Computed values

[r2SCAN+rVV10] thallium mercury telluride (Tl2Hg3Te4) [#26]: volume per atom = 32.3 Å³ per atom [experimental value: Tl2Hg3Te4 (C2/c): volume 31.42 Å³/atom (293 K, diffraction)]
[r2SCAN] silver metaantimonate [#12]: volume per atom = 14.1 Å³ per atom [experimental value: AgSbO3 (Fd-3m): volume 13.44 Å³/atom (298 K, diffraction)]
[r2SCAN] copper iridium oxide (Cu3IrO5) [#194]: density = 6.81 g/cm^3, E_compound − E_competing phases = 329 meV/atom, cohesive energy Ec = 4.17 eV per atom, electronic DOS g(EF) = 0.86 per eV per atom
[r2SCAN] Mg2Al4ZrSiN8 [#1]: ΔEf = -1.48 eV per atom
[r2SCAN] Ag3GaSiO5 [#15]: net spin moment = 0.00 μB per atom
[HSE06] NaSi2N3 [#36]: theoretical smallest direct gap = 5.84 eV, density = 3.19 g/cm^3, E_compound − E_competing phases = -126 meV/atom
[HSE06] GdAsO3 [P63/mmc]: net spin moment = 0.00 μB per atom
[r2SCAN] BeAlZrBO6 [#2]: ΔEf = -3.19 eV per atom
[r2SCAN+U] GdMoO3 [Pnma]: bulk elastic modulus = 186 GPa
[HSE06] magnesium aluminum telluride (MgAl2Te4) [#82]: theoretical electronic band gap = 2.93 eV
[r2SCAN+U] copper nickel oxide (Cu2Ni2O5) [#10]: net spin moment = 0.00 μB per atom
[r2SCAN+U] copper iron scandium oxide (CuFeSc2O5) [#33] (remark: the magnetic order is undecided): net spin moment = 0.00 μB per atom
[r2SCAN] Nd2MgTiO6 [P21/c]: G-modulus = 92 GPa, modulus of elasticity = 234 GPa
[r2SCAN] intermetallic FeGa [#62]: spin-spiral energy gain over the lowest collinear state = 0.0 meV per magnetic atom, spin rotation per unit length along the spiral propagation direction = 0 ° per nm, spin-spiral turn angle between the closest neighbors that turn, measured from collinear alignment = 0.00 degrees, fraction of the spin-twist energy cost canceled by competing exchange interactions = 50 %
[r2SCAN+DMFT at 600 K] barium iron oxide (Ba3Fe2O8) [#12], double counting: following, bands: r2scan, kelvin: 600: magnetic-ion contribution to the states at the poorer edge of the DMFT gap (0 if there is no gap or a wide band sets it) = 0.00 %
[r2SCAN] intermetallic Co2NiIn7 [#139]: max. atomic moment = 1.38 Bohr magnetons, Js = 0.00 T, magnitude of the spin polarization at the Fermi level = 0.00 %, energy advantage of parallel spin alignment over the best alternative arrangement = -61 meV per magnetic atom